TiSiC2 (#160) was studied in DFT (PBEsol), where its shear modulus (VRH average) equals 64.35 GPa, its E_Hill equals 173.4 GPa, its elastic stiffness constant C11 equals 348.7 GPa, its elastic stiffness constant C12 equals 112.9 GPa and its elastic stiffness constant C13 equals 101.5 GPa. Within r2SCAN meta-GGA, MnPd8 (#139) is found to have a lattice constant a of 8.299 Å, a unit-cell parameter c of 3.896 Å, a ρ of 11.22 g cm⁻³, an average nearest-neighbour interatomic distance of 2.741 Å, a minimum distance from Pd to its nearest neighbors of 2.732 Å and a d_max from Pd to its first coordination shell of 2.802 Å. sodium aluminum hexafluoride (#139) was studied in PET-MAD-S 1.6 (machine-learned potential), where its V/N equals 14.0 Å3/atom. In the lab, Na3AlF6 (P21/c) shows a volume of 11.74 Å³/atom (diffraction). Within SevenNet-0 (machine-learned potential), BaTa4S6 (P4/mmm) is found to have a heat of formation of -1.13 eV per atom. MoGe2 (P6222) was studied in PET-OMAD-S (machine-learned potential), where its V/N equals 14.8 Å3/atom. When MoGe2 (Pnma) is measured, the volume is 15.65 Å³/atom (diffraction). Within DFT (PBEsol), AlB2-type ScB2 (P6/mmm) is found to have a V/N of 9.9 Å3/atom. When ScB2 (P6/mmm) is measured, the volume is 10.08 Å³/atom (diffraction). Within HSE06 hybrid DFT, Na2CN2 (C2/m) (+2% biaxial strain in the (001) plane, other dimensions held) is found to have a calculated Eg of 4.06 eV. MnAs (Pnma) was studied in HSEsol, where its calculated Eg equals 0.00 eV. Measurements on MnAs (P63/mmc) find a band gap of 0 eV (a metal, no gap). Within r2SCAN meta-GGA, CuCd2ScTe4 (#40) is found to have a mh* (harmonic average over directions) of 0.329 m_0 and a total-energy difference E − E(ordered I-42m) of 8.527 meV per atom. Ti4CoAl3 (#8) was studied in PET-OMat-S (machine-learned potential), where its lowest ω_opt(Γ) (< 0 if imaginary) equals 92.39 cm⁻¹. LaYMnRh2 (#47) was studied in optPBE-vdW, where its N(E) within ~0.4 eV of EF equals 0.847 states/eV per atom, its electron spin polarization in an energy window around EF equals -26.63 % and its highest spin moment of any atom equals 3.564 μ_B. Within DFT-LDA, BaLiPt (#129) is found to have a V/N of 22.9 Å3/atom.